Simulation summary

DFT-r2SCAN gives Ga5N3P2 in R3m a mean density of states in a window of roughly ±0.2 eV centred on E_F of 0.042 states/eV per atom.

WC gives InAl2 in P-3m1 ((0001)-plane biaxial strain: -3%, cell clamped out of plane) a mean density of states in a window of roughly ±0.2 eV centred on E_F of 0.406 states/eV per atom, a mean Fermi speed of 12.84 10⁵ m/s, an energy difference ΔE with respect to the unstrained lattice of 17.73 meV atom⁻¹ and an average in-plane stress (σ_xx + σ_yy)/2 (tensile > 0) of -5.449 GPa.

mBEEF predicts that Sr2Pt3LiBi4 in P-4m2 has a calculated electronic band gap of 0.00 eV.

SevenNet-0 (machine-learned potential) predicts that Sc2VAsO8 in Amm2 has a lowest zone-centre optic mode frequency (negative when imaginary) of 122.0 1/cm.

DFT-PBEsol gives YRuZn4 in F-43m a mean density of states in a window of roughly ±0.2 eV centred on E_F of 0.617 states/eV per atom.

rev-vdW-DF2 gives rhombohedral elemental sulfur (at 1 GPa) a conduction-band effective mass of 0.69 mₑ.

DFT-HSE06 gives Nb3VRh4 in I4/mmm a calculated electronic band gap of 0.00 eV.

rVV10 gives C3H12AlN in R3m ((11-20) biaxial strain, ε = +2.4%) (remark: doubtful) a harmonic mean of the directional hole effective masses of 3.293 mₑ.

DFT-r2SCAN gives Sc2GeO4 in R-3m (at 3 GPa) an a-axis length of 3.223 Å, a c-axis length of 29.15 Å, a density ρ of 4.304 g/cc, a mean NN distance of 2.143 Å, a minimum first-shell coordination distance d_min of O of 1.999 Å and a maximum first-shell O–neighbour separation r_max of 2.357 Å.

DFT-PBEsol predicts that WMo2VO8 in P2/m has a calculated electronic band gap of 0.00 eV.

OFR2 gives DyAgCu4 in F-43m (+2% biaxial strain in the (111) plane) a spin polarisation in the vicinity of the Fermi level of -59.58 % and a maximum atom-resolved spin moment of 4.555 μ_B.

RPA@r2SCAN gives moly disulfide (MoS2) in R-3m a ΔE_f of -0.75 eV/atom. Measurements on MoS2 (P63/mmc) find a formation enthalpy of -276.1 kJ/mol (single crystal, 298 K).

PET-OMat-S (machine-learned potential) predicts that FeMoO4 in Cmcm (remark: without LO-TO splitting) has a highest optical phonon frequency at Γ of 860 1/cm. When FeMoO4 (C2/m) is measured, the highest zone-centre phonon is 926 cm⁻¹ (nanostructure, Raman).

SevenNet-l3i5 (machine-learned potential) gives Th3P4-type trizirconium tetranitride a cell volume per atom of 11.3 Å³/atom. Experimentally, Zr3N4 (I-43d) has a volume of 10.94 Å³/atom (diffraction).

RPA@r2SCAN gives CrNb9 in P4/mmm a ΔE_f of 0.04 eV/atom.

DFT-r2SCAN predicts that ordered Ge0.5Sn0.5S0.5Te0.5 in R3m has a conduction-band effective mass of 0.28 mₑ.